First-principles data

Crystal; Symmetry; System; Theory; Remark; Result; experiment
SnFCl; P4/nmm, #129; -; PET-OMat-S (machine-learned potential); without LO-TO splitting; highest Γ-point phonon frequency 275 1/cm; -
PtPd2NiGe4; Pm, #6; (001)-plane biaxial strain: +1%; AM05; -; density of states N(E) averaged over approximately E_F ± 0.2 eV 0.310 states/eV per atom; -
WGa3; I4/mmm, #139; -; PBEsol; -; volume 15.1 Å^3/atom; -
CrMnTe2; Pnnm; -0.75% biaxial strain in the (001) plane; LDA; -; "lattice constant a 5.857 Å; lattice constant b 6.621 Å; cell parameter along the c axis 3.870 Å; calculated density 8.015 g cm⁻³; mean NN distance 2.655 Å; shortest Te–neighbor distance in the first coordination shell 2.654 Å"; -
Sn3HgSe4; R-3m; -; MACE-MPA-0 (machine-learned potential); -; formation energy -0.36 eV atom⁻¹; -
BiSbSTe2; R3m, #160; (0001)-plane biaxial strain: -2%; PBE+D3(BJ); without LO-TO splitting; highest Γ-point phonon frequency 214 1/cm; -
Sb5GaN4As2; P31m, #157; same cell size and shape as In5GaN4As2; BLYP; -; calculated E_gap 0.00 eV; -
Ti2SiGe; P2/m, #10; -; PBE; -; lowest optical phonon frequency at Γ (imaginary shown as negative) 88.66 1/cm; -
CoAl2; P-3m1, #164; -; PET-OMat-S (machine-learned potential); -; volume 13.7 Å^3/atom; -
iron dibromide; -; 2D slab, biaxial strain ε_∥ = +4%; PBEsol; -; "density of states N(E) averaged over approximately E_F ± 0.2 eV 1.041 states/eV per atom; spin polarisation near the Fermi level -100 %; maximum local spin moment 3.471 μB; strain energy 17.48 meV atom⁻¹; average in-plane stress (tensile positive) 1.714 N/m"; -
Cs2Sn2Cl5Br; Cmmm, #65; -; PET-OMAD-S (machine-learned potential); -; "Voigt–Reuss–Hill shear modulus 9.06 GPa; VRH-averaged elastic modulus E 24.13 GPa"; -
Ba2Au2CS; P-6m2, #187; -; HSE06; -; calculated E_gap 0.00 eV; -
wurtzite magnesium telluride; -; -; PBE+SOC; -; volume 34.5 Å^3/atom; volume 33.00 Å³/atom (diffraction)
W2MoO9; Cmmm, #65; (010)-plane biaxial strain: -3%; PBEsol; doubtful: the gap is so narrow that the bands may be inverted; hole effective mass m_h* harmonically averaged over directions 1.800 m_e; -
YSc2InN4; Pmm2, #25; (001)-plane biaxial strain: +2%; PBEsol; -; "hole effective mass m_h* harmonically averaged over directions 0.359 m_e; strain energy 11.83 meV atom⁻¹; mean in-plane stress σ_∥ (positive = tensile) 7.708 GPa"; -
HfPdS4; P2/m, #10; -; rVV10; -; "Voigt–Reuss–Hill shear modulus 21.40 GPa; VRH-averaged elastic modulus E 54.67 GPa; Poisson's ratio (Hill) 0.277"; -
TiGe2O6; C2; -; PBEsol; -; formation energy -2.15 eV atom⁻¹; -
tungsten dioxydifluoride; Pmc21, #26; +2% biaxial strain parallel to (100), zero out-of-plane strain; rev-vdW-DF2; -; "mean NN distance 1.815 Å; shortest W–neighbor distance in the first coordination shell 1.775 Å"; -
NiO; Fm-3m; -; PBE; "not the ground state; doubtful; without LO-TO splitting"; highest Γ-point phonon frequency 130 1/cm; highest zone-centre phonon 399 cm⁻¹ (at room temperature, by infrared reflectivity, on a single crystal)
KNaSi7; P3m1, #156; -; PBE; -; formation energy 0.23 eV atom⁻¹; -
Fe2PtNi; Cmmm; -1.5% biaxial strain in the (010) plane; PBEsol; doubtful; strain energy 6.722 meV atom⁻¹; -
LiPbTiH6; P42/mmc, #131; -; vdW-DF-cx; doubtful: it includes the strain energy of another functional's geometry; formation energy 0.15 eV atom⁻¹; -
AlWMo; Imm2, #44; external pressure of 4 GPa; PBE; -; "lattice constant a 2.685 Å; lattice constant b 4.253 Å; cell parameter along the c axis 8.119 Å; calculated density 10.99 g cm⁻³; mean NN distance 2.664 Å; shortest Mo–neighbor distance in the first coordination shell 2.653 Å"; -
Ni3Ag2Cu7; P-4m2; -; AM05; -; calculated E_gap 0.00 eV; -